Computed values

formula, space group, case, method, result, measured
InCd2SbO6, R3, +1.5% uniaxial strain along [0001], DFT-HSE06, volume 12.7 Å³ per atom, -
GeSnO4, C2, at 5 GPa, HSE06@PBE, calculated smallest direct gap 3.201 eV, -
palladium ruthenium fluoride (PdRuF6), P-3, -, optPBE-vdW, density of states within about 0.4 eV of the Fermi level 0.553 states/eV per atom; spin polarisation near the Fermi level -38.35 %; largest spin moment on one atom 0.958 μB, -
AgLiB2S4, I-4, +3.38% shear strain between [110] and [001], DFT-r2SCAN, energy relative to the unstrained cell 2.644 meV/atom; shear stress 1.710 GPa, -
Ni3AuSn2 intermetallic, P6_3/mmc, -0.75% biaxial strain in the (0001) plane, DFT-r2SCAN, "density of states within about 0.4 eV of the Fermi level 0.498 states/eV per atom; energy relative to the unstrained cell 1.846 meV/atom; mean in-plane stress, positive in tension -2.253 GPa", -
tantalum aluminum carbide (Ta5AlC2), P-6m2, -, DFT-PBEsol, formation energy -0.47 eV per atom, -
cerium manganese copper germanide (CeMnCuGe2), I-4m2, -, TM, magnetic moment 0.76 μB per atom, -
cadmium magnesium telluride (CdMg3Te4), Pmm2, -, DFT-HSE06, calculated smallest direct gap 2.711 eV; median energy of the optical transitions 5.698 eV, "CdMg3Te4 (alloy, F-43m): band gap = 2.8 eV (film)"
titanium tin selenide (TiSn3Se8), -, sheet, DFT-PBEsol, density of states within about 0.2 eV of the Fermi level 0.173 states/eV per atom, -
C6H8N2O2Se, P21/c, -, rVV10, volume 9.9 Å³ per atom, -
BaAgGa3 intermetallic, I4mm, -, DFT-PBEsol, volume 22.2 Å³ per atom, -
zinc mercury selenide (Zn2HgSe3), P1, -, DFT-PBEsol, electron effective mass 0.18 electron masses, -
C5H12Cl2N4OZn, P-1, at 6 GPa, optB88-vdW+U, calculated smallest direct gap 4.215 eV, -
chromium vanadium zirconium nitride (CrVZrN3), P3m1, +0.75% biaxial strain in the (0001) plane, DFT-PBEsol, magnetic moment 0.38 μB per atom, -
Ag5Au2 intermetallic, C2/m, -, DFT-HSE06, density of states within about 0.2 eV of the Fermi level 0.231 states/eV per atom, -
Hg2BeTe2Se, Cm, -, DFT-PBEsol, density 7.291 g/cm³; mean distance to the nearest neighbour 2.537 Å; lattice constant a 22.61 Å; lattice constant b 4.290 Å; lattice constant c 7.386 Å; β of the conventional cell 108.9 °, -
ZnHg5S4TeSe, Pm, -, TASK, calculated smallest direct gap 0.197 eV, -
Ag2KPSe4, I222, on the lattice of KAu2PSe4, DFT-r2SCAN, mean distance to the nearest neighbour 2.453 Å; mean distance from the Ag site to its 2 nearest neighbours 2.485 Å, -
Si5GeC4, Imm2, -, DFT-r2SCAN, longest distance from C to its first shell of neighbours 1.950 Å, -
alpha-CF4, C2/c, -, HSE06+BSE, binding energy of the lowest direct exciton 3.407 eV; energy of the lowest bright exciton 9.575 eV; refractive index at 589 nm with excitons 1.336, -
strontium hafnium platinum oxide (Sr2HfPtO6), C2/m, at 10 GPa, DD-RSH-CAM, calculated smallest direct gap 4.791 eV, -
cesium rubidium palladium carbide (CsRbPdC2), P3m1, -, HISS+SOC, bulk modulus 32 GPa, -
AsCl5, P2_1/c, -, r2SCAN+D3(BJ), density 2.626 g/cm³; mean distance to the nearest neighbour 2.183 Å; lattice constant a 9.441 Å; lattice constant b 11.59 Å; lattice constant c 11.98 Å; β of the conventional cell 103.1 °, -
ReW2SSe5, Cm, -3% biaxial strain in the (001) plane, rev-vdW-DF2, volume 19.2 Å³ per atom, -